Simulation summary

* scheelite thorium germanate: DFT-r2SCAN highest Γ-point phonon frequency without LO–TO splitting 774 cm⁻¹, frequency of the most intense Raman mode in the 700–1400 cm⁻¹ range 774 cm⁻¹, absolute Raman efficiency of the dominant line in the 700–1400 cm⁻¹ window 92.6 10⁻⁹ per cm and steradian, total Raman scattering efficiency in the 700–1400 cm⁻¹ range (excluding LO modes) 92.6 10⁻⁹ per cm and steradian, integrated intensity of the strongest Raman peak between 700 and 1400 cm⁻¹ relative to the whole spectrum 20 %
* TiLaRbO4 (space group P4/nmm, no. 129): DFT-r2SCAN highest Γ-point phonon frequency without LO–TO splitting 870 cm⁻¹, absolute Raman efficiency of the dominant line in the 120–400 cm⁻¹ window 304.6 10⁻⁹ per cm and steradian, total Raman scattering efficiency in the 120–400 cm⁻¹ range (excluding LO modes) 748.9 10⁻⁹ per cm and steradian, integrated intensity of the strongest Raman peak between 120 and 400 cm⁻¹ relative to the whole spectrum 23 %
* zircon-type yttrium arsenate: DFT-r2SCAN highest Γ-point phonon frequency without LO–TO splitting 887 cm⁻¹, frequency of the most intense Raman mode in the 700–1400 cm⁻¹ range 887 cm⁻¹, absolute Raman efficiency of the dominant line in the 700–1400 cm⁻¹ window 182.2 10⁻⁹ per cm and steradian, total Raman scattering efficiency in the 700–1400 cm⁻¹ range (excluding LO modes) 314.4 10⁻⁹ per cm and steradian, integrated intensity of the strongest Raman peak between 700 and 1400 cm⁻¹ relative to the whole spectrum 39 % [measured: highest zone-centre phonon = 888 cm⁻¹ (powder, Raman)]
* K2PbBe2F8 (space group R-3m): DFT-r2SCAN highest Γ-point phonon frequency without LO–TO splitting 857 cm⁻¹
* scheelite-type sodium perrhenate: DFT-r2SCAN highest Γ-point phonon frequency without LO–TO splitting 991 cm⁻¹, frequency of the most intense Raman mode in the 120–400 cm⁻¹ range 339 cm⁻¹, absolute Raman efficiency of the dominant line in the 120–400 cm⁻¹ window 98.8 10⁻⁹ per cm and steradian, total Raman scattering efficiency in the 120–400 cm⁻¹ range (excluding LO modes) 269.9 10⁻⁹ per cm and steradian, integrated intensity of the strongest Raman peak between 120 and 400 cm⁻¹ relative to the whole spectrum 13 %
* PuNi3-type Ir3Y: DFT-r2SCAN highest Γ-point phonon frequency without LO–TO splitting 235 cm⁻¹, lowest optic-mode frequency ω_opt,min 16 cm⁻¹, frequency of Y vibrating in phase with its periodic images 143 cm⁻¹
* CuLi6Si2 (space group R-3m, no. 166): DFT-r2SCAN highest Γ-point phonon frequency without LO–TO splitting 415 cm⁻¹, lowest optic-mode frequency ω_opt,min 101 cm⁻¹, RMS phonon frequency 280 cm⁻¹
* PtCs3H (space group Pm-3m, no. 221): r2SCAN+rVV10 highest Γ-point phonon frequency without LO–TO splitting 744 cm⁻¹, ν (strongest IR line) 744 cm⁻¹, ratio of strongest-line to total infrared intensity (I_max/I_tot) 96 %, integrated molar absorption coefficient of the strongest IR line 4359 km/mol per formula unit, volume-normalized sum of all IR mode intensities 26.80 km/mol per Å³
* Li2MgSnS4 (space group I-4): DFT-r2SCAN highest Γ-point phonon frequency without LO–TO splitting 367 cm⁻¹, frequency of the most intense Raman mode in the 120–400 cm⁻¹ range 339 cm⁻¹, absolute Raman efficiency of the dominant line in the 120–400 cm⁻¹ window 815.0 10⁻⁹ per cm and steradian, total Raman scattering efficiency in the 120–400 cm⁻¹ range (excluding LO modes) 1653.0 10⁻⁹ per cm and steradian, integrated intensity of the strongest Raman peak between 120 and 400 cm⁻¹ relative to the whole spectrum 46 %
* Cu2KS2 (space group Pnnm, no. 58): rev-vdW-DF2 highest Γ-point phonon frequency without LO–TO splitting 352 cm⁻¹
* ilmenite-type calcium stannate: DFT-r2SCAN highest Γ-point phonon frequency without LO–TO splitting 624 cm⁻¹, frequency of the most intense Raman mode in the 120–400 cm⁻¹ range 158 cm⁻¹, absolute Raman efficiency of the dominant line in the 120–400 cm⁻¹ window 18.8 10⁻⁹ per cm and steradian, total Raman scattering efficiency in the 120–400 cm⁻¹ range (excluding LO modes) 79.5 10⁻⁹ per cm and steradian, integrated intensity of the strongest Raman peak between 120 and 400 cm⁻¹ relative to the whole spectrum 8 %
* cotunnite-type SnCl2 (space group Pnma): r2SCAN+rVV10 highest Γ-point phonon frequency without LO–TO splitting 254 cm⁻¹, ν (strongest Raman line) 202 cm⁻¹, Raman efficiency of the most intense line above 50 cm⁻¹ 634.0 10⁻⁹ per cm and steradian, differential Raman cross-section per unit volume summed over all non-LO lines above 50 cm⁻¹ 2389.2 10⁻⁹ per cm and steradian, integrated intensity of the dominant Raman line normalised to the sum over all lines above 50 cm⁻¹ (LO lines excluded) 27 %
* LiSi8 (space group Imm2): DFT-r2SCAN highest Γ-point phonon frequency without LO–TO splitting 489 cm⁻¹, lowest optic-mode frequency ω_opt,min 118 cm⁻¹, RMS phonon frequency 330 cm⁻¹
* MoTa2H2 (space group I4/mmm, no. 139): DFT-r2SCAN highest Γ-point phonon frequency without LO–TO splitting 1229 cm⁻¹, lowest optic-mode frequency ω_opt,min 119 cm⁻¹, frequency of H vibrating in phase with its periodic images 1162 cm⁻¹
* RhNaKH5 (space group Ama2, no. 40): DFT-r2SCAN highest Γ-point phonon frequency without LO–TO splitting 2037 cm⁻¹, ν (strongest IR line) 1494 cm⁻¹, ratio of strongest-line to total infrared intensity (I_max/I_tot) 45 %, integrated molar absorption coefficient of the strongest IR line 3754 km/mol per formula unit, volume-normalized sum of all IR mode intensities 75.47 km/mol per Å³
* selenium dioxide (SeO2) (space group P2_12_12_1, no. 19): r2SCAN+rVV10 highest Γ-point phonon frequency without LO–TO splitting 969 cm⁻¹, frequency of the most intense Raman mode in the 700–1400 cm⁻¹ range 891 cm⁻¹, absolute Raman efficiency of the dominant line in the 700–1400 cm⁻¹ window 1186.9 10⁻⁹ per cm and steradian, total Raman scattering efficiency in the 700–1400 cm⁻¹ range (excluding LO modes) 1220.4 10⁻⁹ per cm and steradian, integrated intensity of the strongest Raman peak between 700 and 1400 cm⁻¹ relative to the whole spectrum 33 %
* BeIr3YSi (space group P-6m2, no. 187): DFT-r2SCAN highest Γ-point phonon frequency without LO–TO splitting 599 cm⁻¹, lowest optic-mode frequency ω_opt,min 61 cm⁻¹, frequency of Y vibrating in phase with its periodic images 106 cm⁻¹
* KLiS (space group P4/nmm): DFT-r2SCAN highest Γ-point phonon frequency without LO–TO splitting 408 cm⁻¹, ν (strongest Raman line) 135 cm⁻¹, Raman efficiency of the most intense line above 50 cm⁻¹ 32.6 10⁻⁹ per cm and steradian, differential Raman cross-section per unit volume summed over all non-LO lines above 50 cm⁻¹ 77.7 10⁻⁹ per cm and steradian, integrated intensity of the dominant Raman line normalised to the sum over all lines above 50 cm⁻¹ (LO lines excluded) 42 %
* CaMg4Ge3 (space group P4/mmm): DFT-r2SCAN highest Γ-point phonon frequency without LO–TO splitting 306 cm⁻¹, lowest optic-mode frequency ω_opt,min 50 cm⁻¹, frequency of Ca vibrating in phase with its periodic images 107 cm⁻¹
* TaPaCs2O6 (space group Fm-3m, no. 225): DFT-r2SCAN highest Γ-point phonon frequency without LO–TO splitting 782 cm⁻¹, frequency of the most intense Raman mode in the 120–400 cm⁻¹ range 384 cm⁻¹, absolute Raman efficiency of the dominant line in the 120–400 cm⁻¹ window 18.7 10⁻⁹ per cm and steradian, total Raman scattering efficiency in the 120–400 cm⁻¹ range (excluding LO modes) 33.3 10⁻⁹ per cm and steradian, integrated intensity of the strongest Raman peak between 120 and 400 cm⁻¹ relative to the whole spectrum 19 %
* Re2AgNaO8 (space group I-4, no. 82): r2SCAN+rVV10 highest Γ-point phonon frequency without LO–TO splitting 973 cm⁻¹, frequency of the most intense Raman mode in the 700–1400 cm⁻¹ range 966 cm⁻¹, absolute Raman efficiency of the dominant line in the 700–1400 cm⁻¹ window 1285.4 10⁻⁹ per cm and steradian, total Raman scattering efficiency in the 700–1400 cm⁻¹ range (excluding LO modes) 1594.9 10⁻⁹ per cm and steradian, integrated intensity of the strongest Raman peak between 700 and 1400 cm⁻¹ relative to the whole spectrum 42 %
* defect chalcopyrite CdGa2S4 (space group I-4): DFT-r2SCAN highest Γ-point phonon frequency without LO–TO splitting 363 cm⁻¹, frequency of the most intense Raman mode in the 120–400 cm⁻¹ range 215 cm⁻¹, absolute Raman efficiency of the dominant line in the 120–400 cm⁻¹ window 1053.9 10⁻⁹ per cm and steradian, total Raman scattering efficiency in the 120–400 cm⁻¹ range (excluding LO modes) 1410.2 10⁻⁹ per cm and steradian, integrated intensity of the strongest Raman peak between 120 and 400 cm⁻¹ relative to the whole spectrum 65 % [measured: highest zone-centre phonon = 363 cm⁻¹ (single crystal, room-temperature Raman)]
* potassium aluminum molybdate (KAlMo2O8) (space group P-3m1, no. 164): DFT-r2SCAN highest Γ-point phonon frequency without LO–TO splitting 1016 cm⁻¹, frequency of the most intense Raman mode in the 120–400 cm⁻¹ range 376 cm⁻¹, absolute Raman efficiency of the dominant line in the 120–400 cm⁻¹ window 170.2 10⁻⁹ per cm and steradian, total Raman scattering efficiency in the 120–400 cm⁻¹ range (excluding LO modes) 263.9 10⁻⁹ per cm and steradian, integrated intensity of the strongest Raman peak between 120 and 400 cm⁻¹ relative to the whole spectrum 30 % [measured: highest zone-centre phonon = 1003 cm⁻¹ (powder, 295 K, Raman spectroscopy)]
* tin(II) bromide (SnBr2) (space group Pnma, no. 62): r2SCAN+rVV10 highest Γ-point phonon frequency without LO–TO splitting 181 cm⁻¹, ν (strongest Raman line) 146 cm⁻¹, Raman efficiency of the most intense line above 50 cm⁻¹ 1762.0 10⁻⁹ per cm and steradian, differential Raman cross-section per unit volume summed over all non-LO lines above 50 cm⁻¹ 4567.6 10⁻⁹ per cm and steradian, integrated intensity of the dominant Raman line normalised to the sum over all lines above 50 cm⁻¹ (LO lines excluded) 39 %